Simulation summary

formula	space group	case	functional	remark	result	measured
Ba3Ni2O6	No. 139	-1.6% biaxial strain in the (100) plane	PBEsol	-	density of states within about 0.4 eV of the Fermi level 0.616 states/eV per atom; spin polarisation near the Fermi level 1.62 %; largest spin moment on one atom 0.413 μB	-
Ba3Sr2CaPd3Ag3	No. 5	-	r2SCAN	-	density of states within about 0.4 eV of the Fermi level 0.483 states/eV per atom	-
Hf3Sn2Se7Te3	No. 156	-	rev-vdW-DF2	-	density of states within about 0.4 eV of the Fermi level 0.241 states/eV per atom	-
TiWPd2Si2	No. 11	-	LAK	-	density of states within about 0.4 eV of the Fermi level 0.511 states/eV per atom	-
Hf3NbS8	R-3m	-	HSE06+D3(BJ)	-	density of states within about 0.4 eV of the Fermi level 0.227 states/eV per atom	-
Ag2CuSnTe4	No. 42	-	r2SCAN	-	density of states within about 0.4 eV of the Fermi level 0.440 states/eV per atom	-
Co2CuPtIr2Si6	No. 6	-	r2SCAN	doubtful: the cells may differ in a second way, such as a distortion that only some of them made, so their differences needn't come from the stated change	density of states within about 0.4 eV of the Fermi level 0.339 states/eV per atom	-
W5SiN6	No. 156	-	rev-vdW-DF2	-	density of states within about 0.4 eV of the Fermi level 0.501 states/eV per atom	-
PdF2-type CoF2	-	spins tetrahedral	PBEsol	-	density of states within about 0.4 eV of the Fermi level 1.306 states/eV per atom; largest spin moment on one atom 2.583 μB	CoF2 (P42/mnm): ordered moment = 2.57 μB (for Co, at a low temperature)
Zr2V4Mo2Si3Ge	No. 5	-	N12	-	density of states within about 0.4 eV of the Fermi level 1.006 states/eV per atom	-
DyPtSb	I-4m2	+1% uniaxial strain along [001]	PBEsol	-	density of states within about 0.4 eV of the Fermi level 1.768 states/eV per atom; largest spin moment on one atom 4.711 μB; energy relative to the unstrained cell 0.739 meV/atom; uniaxial stress, positive in tension 1.137 GPa	-
CsCuF3	No. 127	-	LDA	-	density of states within about 0.4 eV of the Fermi level 0.241 states/eV per atom; largest spin moment on one atom 0.000 μB	-